crystal; space group; case; functional; remark; result; expt.
Mg2SiO4 (magnesium orthosilicate); #164; under biaxial strain of +3% in the (0001) plane, other dimensions fixed; DD-RSH-CAM; -; theoretical direct band gap 8.752 eV; unstrained Mg2SiO4 (forsterite, Pnma): band gap = 8.8 eV
NaLaRuH6; F-43m; +6.75% shear strain between [001] and [110]; LDA; -; theoretical direct band gap 2.304 eV; -
Bi2In2S5O; #1; -; r²SCAN; -; theoretical direct band gap 2.003 eV; -
RbBC; P63/mmc; -; HSEsol; -; theoretical direct band gap 1.027 eV; -
Rb4AlGa3Si2Ge2; Imm2; +1.6% uniaxial strain along [001]; r2SCAN50; doubtful: the k-mesh, or the interpolation on it, may be too coarse; theoretical direct band gap 2.308 eV; -
B6N2P2SbAs; #1; -; r2SCAN+SOC; -; theoretical direct band gap 1.160 eV; -
Al4TiGeO10; #38; constrained to the Al4HfTiO10 lattice; GGA-PBEsol; -; theoretical direct band gap 3.380 eV; -
Al4TiO8 (aluminum titanium oxide); #12; -; RS-DDH; -; theoretical direct band gap 5.290 eV; -
AsSeCl; #156; -; HSE06+D3; -; theoretical direct band gap 1.886 eV; -
AgF2H; #194; -; QSGW; -; theoretical direct band gap 6.762 eV; -
Cs2AgRhF6 (cesium silver rhodium fluoride); #225; -; HSE06; -; theoretical direct band gap 3.579 eV; -
M'-lutetium tantalate; #13; -; HSE06; -; theoretical direct band gap 6.025 eV; -
Mg2GeO4 (magnesium orthogermanate); #74; -; HSE06; -; theoretical direct band gap 4.893 eV; Mg2GeO4 (spinel, Fd-3m): optical gap = 5.1 eV (film, spectroscopic ellipsometry)
wurtzite aluminum arsenide; #186; [0001] axis strained uniaxially by +2.4%; RS-DDH; -; theoretical direct band gap 2.400 eV; unstrained AlAs (F-43m): smallest direct gap = 3.0 eV (300 K)
Ga4GeP2Se; #121; -; LDA; -; theoretical direct band gap 0.818 eV; -
In4AlN5 (indium aluminum nitride); #44; [010] axis strained uniaxially by +2.4%; HSE06; -; "theoretical direct band gap 1.045 eV; elastic strain energy 4.691 meV per atom; uniaxial stress (+ tensile, − compressive) 4.340 GPa"; -
Sr3OS2; P-3m1; -; MS2; -; theoretical direct band gap 3.275 eV; -
ScAl5N6 (scandium aluminum nitride); #156; (0001) biaxial strain, ε = +1.5%; M11-L; -; theoretical direct band gap 3.440 eV; -
BeZn5Se6 (beryllium zinc selenide); #156; -; GGA-PBEsol; -; theoretical direct band gap 1.515 eV; -
CsC (cesium carbide); #189; -; HSE06; -; theoretical direct band gap 4.162 eV; -
8H-ZnS; P63mc; -0.8% biaxial strain in the (11-20) plane; TM; -; theoretical direct band gap 2.305 eV; unstrained ZnS (8H, P63mc): band gap = 3.83 eV
Mg8SeSTe6; #6; [010] axis strained uniaxially by -1%; HSE06; -; "theoretical direct band gap 3.253 eV; elastic strain energy 0.395 meV per atom; uniaxial stress (+ tensile, − compressive) -0.410 GPa"; -
W4Se5Te3; #156; uniaxially strained by +3% along [1-100], zero transverse strain; GAM; -; theoretical direct band gap 0.333 eV; -
MgZn2Se3 (magnesium zinc selenide); #156; -; HSE06; -; "theoretical direct band gap 2.644 eV; harmonic mean of the directional hole effective masses 0.354 mₑ"; -
InAl2N3 (indium aluminum nitride); #156; -; DSH; -; theoretical direct band gap 2.674 eV; -
GaAl2N3 (gallium aluminum nitride); #139; at 20 GPa; r²SCAN; -; theoretical direct band gap 4.858 eV; GaAl2N3 (alloy, P63mc): band gap = 4.87 eV (film, optical transmittance and reflectance)
SnO (tin monoxide); #29; -; TPSS; -; theoretical direct band gap 2.118 eV; SnO (P4/nmm): smallest direct gap = 2.27 eV
Mg4Bi6O13 (magnesium bismuth oxide); #38; -; HSE06; -; theoretical direct band gap 3.330 eV; -
lithium niobate-type magnesium titanate; -; -; LDA; -; theoretical direct band gap 3.537 eV; MgTiO3 (R-3): band gap = 3.7 eV (298 K)
BaPdH6 (barium palladium hydride); #166; -; r²SCAN; -; theoretical direct band gap 2.781 eV; -
Cs2K2OI2; #139; -; Hartree-Fock; -; theoretical direct band gap 9.116 eV; -
TlAgCd2F4Cl2; #107; at 1 GPa; LDA; -; theoretical direct band gap 2.299 eV; -